DFT results

NbW3S7Se (space group P3m1)
functional: rev-vdW-DF2
unit-cell parameter a: 3.219 Å
c-axis length: 24.84 Å
mass density: 7.061 g/cm^3
mean nearest-neighbour distance: 2.441 Å
shortest Nb–X distance (X in the first shell): 2.439 Å
maximum first-shell Nb–neighbour separation r_max: 2.579 Å

BiMnCa₂O₆ (space group C2/m), -0.8% uniaxial deformation along [010]
functional: r2SCAN
unit-cell parameter a: 9.555 Å
lattice constant b: 5.549 Å
c-axis length: 5.644 Å
mass density: 5.892 g/cm^3
mean nearest-neighbour distance: 2.031 Å
shortest O–X distance (X in the first shell): 1.907 Å

CdZnO2 (space group I41/amd), at 2.5 GPa
functional: r2SCAN
unit-cell parameter a: 4.553 Å
c-axis length: 8.801 Å
mass density: 7.637 g/cm^3
mean nearest-neighbour distance: 2.089 Å
shortest O–X distance (X in the first shell): 2.025 Å
maximum first-shell O–neighbour separation r_max: 2.376 Å

1T-niobium disulfide, P = 0.5 GPa
functional: r2SCAN+D3(BJ)
unit-cell parameter a: 3.363 Å
c-axis length: 5.834 Å
mass density: 4.563 g/cm^3
mean nearest-neighbour distance: 2.471 Å
shortest S–X distance (X in the first shell): 2.471 Å
maximum first-shell S–neighbour separation r_max: 2.471 Å
lab value: NbS2 (P-3m1): a = 3.42, c = 5.938 Å (film, 293 K, synchrotron powder XRD); NbS2 (rhombohedral, R3m) at ambient pressure: density 4.4 g/cm³ (298 K)

IrBaK₂O₄ (space group I4̄m2)
functional: HSE06
unit-cell parameter a: 6.327 Å
c-axis length: 7.105 Å
mass density: 5.509 g/cm^3
mean nearest-neighbour distance: 2.230 Å
shortest Ba–X distance (X in the first shell): 2.876 Å
maximum first-shell Ba–neighbour separation r_max: 2.876 Å

LuAu2 (space group P6/mmm), +2.4% uniaxial strain along [0001]
functional: r2SCAN
unit-cell parameter a: 4.642 Å
c-axis length: 3.354 Å
mass density: 15.09 g/cm^3
mean nearest-neighbour distance: 2.841 Å
shortest Au–X distance (X in the first shell): 2.680 Å
maximum first-shell Au–neighbour separation r_max: 2.680 Å

VBaAs₂O₈ (space group C2/m), P = 5 GPa
functional: r2SCAN
unit-cell parameter a: 7.883 Å
lattice constant b: 5.407 Å
c-axis length: 7.541 Å
mass density: 4.853 g/cm^3
mean nearest-neighbour distance: 1.788 Å
shortest O–X distance (X in the first shell): 1.664 Å

HgSiSe (space group P3m1), P = 1 GPa
functional: r2SCAN
unit-cell parameter a: 3.687 Å
mass density: 7.511 g/cm^3
mean nearest-neighbour distance: 2.644 Å

YSc2Pd3 (space group P4/mmm), -0.8% biaxial strain in the (001) plane
functional: r2SCAN
unit-cell parameter a: 3.317 Å
c-axis length: 10.30 Å
mass density: 7.302 g/cm^3
mean nearest-neighbour distance: 2.859 Å
shortest Pd–X distance (X in the first shell): 2.809 Å
maximum first-shell Pd–neighbour separation r_max: 3.317 Å

lead sulfide (PbS) (space group Cmcm)
functional: r2SCAN+rVV10
unit-cell parameter a: 4.135 Å
lattice constant b: 11.75 Å
c-axis length: 4.263 Å
mass density: 7.675 g/cm^3
mean nearest-neighbour distance: 2.685 Å
lab value: PbS (cubic, Fm-3m): density 7.61 g/cm³

Hf3TiO8 (space group R-3m), at 15 GPa
functional: r2SCAN
unit-cell parameter a: 3.478 Å
c-axis length: 33.67 Å
mass density: 10.05 g/cm^3
mean nearest-neighbour distance: 2.093 Å
mean bond length between the Ti site and its 8 nearest neighbours: 2.073 Å

In2Se (space group P63/mmc)
functional: r2SCAN
unit-cell parameter a: 4.147 Å
c-axis length: 11.30 Å
mass density: 6.091 g/cm^3
mean nearest-neighbour distance: 2.978 Å
lab value: In2Se (phase not stated): density 6.17 g/cm³

HfCs₂Br₅I (space group I4mm)
functional: HSE06
unit-cell parameter a: 7.988 Å
c-axis length: 11.28 Å
mass density: 4.479 g/cm^3
mean nearest-neighbour distance: 2.940 Å
shortest Cs–X distance (X in the first shell): 3.992 Å
maximum first-shell Cs–neighbour separation r_max: 4.003 Å

Ga₂Al (space group I4/mmm)
functional: r2SCAN
remark: doubtful: the k-mesh, or the interpolation on it, may be too coarse
unit-cell parameter a: 2.937 Å
c-axis length: 11.80 Å

Sn₂Au₃Co₃ (space group Pm), +1% uniaxial deformation along [010]
functional: PBEsol
unit-cell parameter a: 5.284 Å
lattice constant b: 4.299 Å
c-axis length: 5.486 Å
mass density: 13.40 g/cm^3
mean nearest-neighbour distance: 2.616 Å
shortest Co–X distance (X in the first shell): 2.564 Å

InCoMn₂N (space group P4/mmm), +2% (001) biaxial strain
functional: PBEsol
unit-cell parameter a: 3.859 Å
c-axis length: 3.848 Å
mass density: 8.625 g/cm^3
mean nearest-neighbour distance: 2.086 Å
shortest Mn–X distance (X in the first shell): 1.929 Å
maximum first-shell Mn–neighbour separation r_max: 1.929 Å